Pt2Ti2Sr (I4/mmm) by PBEsol+DMFT => computed energy gap 0.00 eV
Be5Zr (P6/mmm) by PET-OMAD-S (machine-learned potential) => bulk modulus B0 113 GPa
TiS2 (I41/amd) by vdW-DF-cx => cell volume per atom 18.8 Å3/atom [measured: TiS2 (C2/m): volume 39.12 Å³/atom (diffraction)]
Cd4MgS4Se (R3m), +1.6% biaxial strain in the (11-20) plane by DFT (r2SCAN) => lattice parameter c 51.84 Å, crystallographic density Dx 4.364 g/cc, mean nearest-neighbor separation 2.542 Å, shortest center-to-vertex distance in the Cd coordination polyhedron 2.557 Å, first-shell Cd bond distance (max.) 2.669 Å, strain component in the direction normal to (11-20) -1.533 %
Cs2Cd2SPo2 (C2/m), +2% uniaxial strain along [001] by DFT (r2SCAN) => E_strained − E_unstrained 0.872 meV/atom, stress along the uniaxial loading direction (positive for tension) 0.331 GPa
RuLaSr2O6 (R-3) by PBE0 (remark: not the ground state) => computed energy gap 3.12 eV
IrTiSi2 (Pmc21) by DFT (PBEsol) => resistivity ρ at 300 K 64.5 μΩ·cm
ZrAg2Cl6 (R-3) by r2SCAN+rVV10 (remark: doubtful) => electron band mass 1.65 m0
YSeF (P4/nmm) by hybrid DFT (HSE06) => computed energy gap 1.89 eV
K2AlO2F (P-3m1) by DFT (r2SCAN) => directionally averaged hole effective mass (harmonic mean) 4.700 m0
CdBaTe2 (I-4m2) by DFT (PBEsol) => cell volume per atom 34.6 Å3/atom
AlN (aluminium nitride) (R3m), uniaxially strained by -1.6% along [0001] by PET-OMat-S (machine-learned potential) => E_strained − E_unstrained 3.369 meV/atom, stress along the uniaxial loading direction (positive for tension) -6.181 GPa